Calculated properties

formula	space group	functional	remark	calculated VBM–CBM gap [eV]	observed
monoclinic Nd2NpRb2S6	C2/m	hybrid DFT (HSE06)	4f levels left out	2.94	-
Y3Ge2	P4/mbm	DFT (r2SCAN)	-	0.00	-
cubic Cr4GaTe8	F-43m	hybrid DFT (HSE06)	-	0.00	-
triclinic C26H18Cl6FeN10S2	P-1	hybrid DFT (HSE06)	-	2.58	-
trigonal As2CePt2Pu	P-3m1	hybrid DFT (HSE06)	-	0.00	-
trigonal Ba3O9PdSn2	P-3m1	hybrid DFT (HSE06)	-	1.76	-
Cs3ReF8	P63mc	hybrid DFT (HSE06)	-	3.69	-
Bi7Sb5	Cm	r2SCAN+rVV10	-	0.00	-
triclinic BrCl2In	P-1	r2SCAN+rVV10	-	3.66	-
Ba3Bi2MnO9	P-3m1	hybrid DFT (HSE06)	-	0.00	-
Rb4RhO4	I4/m	DFT (r2SCAN)	-	1.35	-
triclinic C32H36Cl2N4O4Ru	P-1	hybrid DFT (HSE06)	-	1.93	-
rhombohedral BiCl6Cs2Na	R-3	hybrid DFT (HSE06)	-	4.70	BiCl6Cs2Na (Fm-3m): optical gap 3.1 eV (powder, diffuse reflectance)
orthorhombic F2K5O4Sb	Amm2	hybrid DFT (HSE06)	-	4.82	-
Ag2VF6	P21/c	hybrid DFT (HSE06)	-	3.09	-
CaAu2In4	Cmmm	DFT (r2SCAN)	-	0.00	-
rhombohedral Cu3Mg2O6Sb	R-3c	DFT (r2SCAN)	-	1.43	-
monoclinic Al2AsH3O7	C2/m	hybrid DFT (HSE06)	-	6.36	-
cubic C10Cs	Im-3	hybrid DFT (HSE06)	-	0.89	-
tetragonal CuIrSc2	P4/mmm	DFT (r2SCAN)	-	0.00	-
Rb4GaCl5	I4	hybrid DFT (HSE06)	-	4.80	-
Ge2N3H	Cmc21	hybrid DFT (HSE06)	-	4.56	-
monoclinic O11Se2V2	C2/c	hybrid DFT (HSE06)	-	3.74	-
monoclinic Cr2O7Y2	C2/m	hybrid DFT (HSE06)	-	3.57	-